First-principles data

crystal & space group & system & theory & remark & calculated band gap in the cell [eV] & measured \\
\hline
LiGaAl2As2Se2 & No. 115 & light: 520, lifetime: 1, gap: G0W0, bands: semilocal & G0W0 from r2SCAN, with r2SCAN's spin-orbit correction & - & 2.77 & - \\
MgInAlSiAs4 & No. 82 & light: lamp, lifetime: 1, gap: HSE06, bands: semilocal & HSE06, with r2SCAN's spin-orbit correction & - & 1.88 & - \\
InGa3N4 & No. 31 & - & HSE06, with r2SCAN's spin-orbit correction & - & 2.35 & In0.25Ga0.75N (alloy, wurtzite, P63mc): band gap 2.71 eV (film, spectroscopic ellipsometry) \\
Cs3BiTe3 & No. 198 & light: 520, lifetime: 1, gap: HSE06, bands: semilocal & HSE06, with r2SCAN's spin-orbit correction & - & 1.86 & - \\
GaAlTeSe2 & No. 9 & light: lamp, lifetime: 1, gap: HSE06, bands: semilocal & HSE06, with r2SCAN's spin-orbit correction & - & 1.77 & - \\
Ca2MgZnAs2Cl2 & No. 11 & - & HSE06, with r2SCAN's spin-orbit correction & - & 1.90 & - \\
Cs3YBi2Se6 & No. 12 & light: 520, lifetime: 1, gap: HSE06, bands: semilocal & HSE06, with r2SCAN's spin-orbit correction & - & 1.84 & - \\
CdAlSbSe & No. 31 & light: sun, lifetime: 1, gap: HSE06, bands: semilocal & HSE06, with r2SCAN's spin-orbit correction & - & 1.40 & - \\
chalcopyrite CdSiAs2 & No. 122 & light: 638, lifetime: 1, gap: HSE06, bands: semilocal & HSE06, with r2SCAN's spin-orbit correction & - & 1.39 & band gap 1.55 eV (chalcopyrite, 298 K, direct) \\
Zn2Ga2Al2As4SeS & No. 156 & light: 638, lifetime: 1, gap: HSE06, bands: semilocal & HSE06, with r2SCAN's spin-orbit correction & - & 1.86 & - \\
Zn2InPTe2 & No. 44 & light: sun, lifetime: 1, gap: HSE06, bands: semilocal & HSE06, with r2SCAN's spin-orbit correction & - & 1.62 & - \\
InGaSeS & No. 160 & light: sun, lifetime: 1, gap: HSE06, bands: semilocal & HSE06, with r2SCAN's spin-orbit correction & - & 1.69 & - \\
MgHgZn2Te4 & No. 82 & light: sun, lifetime: 1, gap: HSE06, bands: semilocal & HSE06, with r2SCAN's spin-orbit correction & - & 1.52 & - \\
defect chalcopyrite ZnGa2Se4 & - & light: 520, lifetime: 1, gap: HSE06, bands: semilocal, shift: -0.19 & HSE06, with r2SCAN's spin-orbit correction and a shift set by hand & with an input set by hand & 2.17 & band gap 2.2 eV (defect chalcopyrite, 298 K, approximate) \\
ZnGa4As4S & No. 160 & - & HSE06, with r2SCAN's spin-orbit correction & - & 1.25 & - \\
Rb5K4Pt2C4I5 & No. 12 & light: sun, lifetime: 1, gap: HSE06, bands: semilocal & HSE06, with r2SCAN's spin-orbit correction & - & 1.46 & - \\
Ba4BiSbTe & No. 24 & light: sun, lifetime: 1, gap: HSE06, bands: semilocal & HSE06, with r2SCAN's spin-orbit correction & - & 1.15 & - \\
ZnGa2SnN4 & No. 7 & - & HSE06, with r2SCAN's spin-orbit correction & - & 2.14 & - \\
Sb2SeS2 & No. 62 & light: 638, lifetime: 1, gap: HSE06, bands: semilocal & HSE06, with r2SCAN's spin-orbit correction & - & 1.34 & Sb2SeS2 (alloy, Pnma): band gap 1.42 eV (film, optical transmission) \\
LiCdGaTe3 & C2221 & light: lamp, lifetime: 1, gap: HSE06, bands: semilocal & HSE06, with r2SCAN's spin-orbit correction & - & 1.84 & - \\
Zn3TeSe2 & No. 119 & light: lamp, lifetime: 1, gap: HSE06, bands: semilocal & HSE06, with r2SCAN's spin-orbit correction & - & 1.90 & - \\
chalcopyrite CuAlSe2 & I-42d & light: 450, lifetime: 1, gap: HSE06, bands: semilocal, shift: 0.34 & HSE06, with r2SCAN's spin-orbit correction and a shift set by hand & with an input set by hand & 2.65 & band gap 2.7 eV (chalcopyrite, direct) \\
CdAl2SnAs4 & I-42m & light: sun, lifetime: 1, gap: HSE06, bands: semilocal & HSE06, with r2SCAN's spin-orbit correction & - & 1.35 & - \\
Cu3In2Ga3P2S6 & No. 217 & light: 638, lifetime: 1, gap: HSE06, bands: semilocal & HSE06, with r2SCAN's spin-orbit correction & - & 1.84 & - \\